DFT results

1. YAgO2 (P63/mmc): DFT-PBE (remark: without LO-TO splitting) highest phonon wavenumber at q = 0 (without LO–TO splitting) 621 cm^-1
2. Al<sub>3</sub>GaO<sub>6</sub> (#148), R-3 ordered phase, 50% dissimilar pairs: MACE-MPA-0 (machine-learned potential) energy per atom referenced to the R3 atomic arrangement 3.216 meV/atom
3. GeSn5N8 (Pm), +1% biaxial strain in the (001) plane: DFT-PBE volume per atom 16.4 Å^3/atom
4. petedunnite (CaZnSi<sub>2</sub>O<sub>6</sub>) (#15), under +1.5% shear between [100] and [010]: DFT-PBEsol calculated minimum direct energy gap 4.238 eV
5. 4H-silicon carbide: DFT-PBE volume per atom 10.6 Å^3/atom [experiment: SiC (R3m): volume = 10.33 Å³/atom (diffraction)]
6. TiCo<sub>3</sub>O<sub>6</sub> (#146): DFT-PBE E<sub>form</sub> -1.56 eV per atom
7. HfZrTi<sub>2</sub>O<sub>8</sub> (#82): optB88-vdW volume per atom 10.9 Å^3/atom
8. CsLaZr<sub>2</sub>O<sub>6</sub> (#38), uniaxial strain ∥ [010]: -3%: DFT-PBE lattice parameter along the a axis 8.469 Å, unit-cell parameter b 5.763 Å, unit cell dimension c 6.044 Å, crystal density 6.196 g/cm^3, mean NN distance 2.203 Å, shortest Cs nearest-neighbour distance 2.881 Å
9. L12 Pd<sub>3</sub>Sn: DFT-HSE06 calculated energy gap 0.00 eV
10. MnSe (Fm-3m), at 3 GPa: DFT-PBE net magnetization 2.14 Bohr magnetons per atom
11. SnZnO<sub>2</sub> (#99): vdW-DF-cx E<sub>form</sub> -1.25 eV per atom
12. Cu₂AsBr (R3m, No. 160): PBE+D3 compression modulus 53 GPa
13. BaSiN<sub>2</sub> (#160): DFT (LDA) calculated minimum direct energy gap 1.085 eV [experiment: BaSiN2 (Cmce): band gap = 4.1 eV (powder, diffuse reflectance)]
14. Pb<sub>2</sub>PTaO<sub>6</sub> (#38): DFT (LDA) electron effective mass 0.42 mₑ
15. cubic zirconium oxysulfide: DFT-PBEsol lowest zone-centre optic mode frequency (negative when imaginary) 137.6 cm^-1
16. Pt2Se3Te (P-3m1): r2SCAN+D3(BJ) lattice parameter along the a axis 3.821 Å, unit cell dimension c 20.48 Å, crystal density 9.680 g/cm^3, mean NN distance 2.564 Å
17. ZnSiN2 (P3m1), +1.6% uniaxial strain along [1-100]: DFT-PBEsol (remark: without LO-TO splitting) highest phonon wavenumber at q = 0 (without LO–TO splitting) 993 cm^-1
18. Cd2HgTe3 (Imm2): revPBE calculated minimum direct energy gap 0.165 eV
19. TaMo<sub>3</sub>N<sub>4</sub> (#166), at 1.5 GPa: DFT-r2SCAN electronic DOS in a window of about ±0.2 eV centered on the Fermi energy 0.607 states/eV per atom
20. melilite-type Sr<sub>2</sub>MgGe<sub>2</sub>O<sub>7</sub>, uniaxial strain ∥ [001]: +0.5%: PET-MAD-S 1.6 (machine-learned potential) volume per atom 14.8 Å^3/atom
21. palladium diselenide (PdSe<sub>2</sub>) (#205): DFT-r2SCAN (remark: without LO-TO splitting) highest phonon wavenumber at q = 0 (without LO–TO splitting) 230 cm^-1 [experiment: PdSe2 (orthorhombic puckered pentagonal layered, Pbca): highest zone-centre phonon = 271.5 cm⁻¹ (300 K, Raman)]
22. InAlO<sub>3</sub> (#167): SevenNet-l3i5 (machine-learned potential) C<sub>44</sub> 86.60 GPa, VRH Poisson's ratio 0.339, longitudinal sound velocity v<sub>l</sub> (polycrystalline) 6.418 km/s, speed of sound (shear waves, polycrystal) 3.166 km/s, Debye temperature Θ<sub>D</sub> from the average sound velocity 486.9 K
23. scheelite hafnium germanate, under +6.75% shear between [100] and [001]: optB88-vdW (remark: doubtful) electron effective mass 0.74 mₑ
24. In<sub>2</sub>Ga<sub>3</sub>Al<sub>3</sub>N<sub>8</sub> (#6), -1% biaxial strain parallel to (001): PET-OMAD-S (machine-learned potential) strain energy per atom 2.688 meV/atom, average of the two in-plane principal stresses (tension taken as positive) -3.676 GPa